Computed values

Experiment gives MnFeNi (alloy, Fm-3m) a shear modulus of 76.1 GPa (293 K). MEAM (force field) predicts that MnFeNi intermetallic [P3m1, No. 156] has a Voigt–Reuss–Hill shear modulus of 55.26 GPa, a Young's modulus (Voigt–Reuss–Hill average) of 149.1 GPa, an elastic stiffness c11 of 262.0 GPa, an elastic stiffness c12 of 126.7 GPa, an elastic stiffness c13 of 109.4 GPa and an elastic stiffness c33 of 263.9 GPa.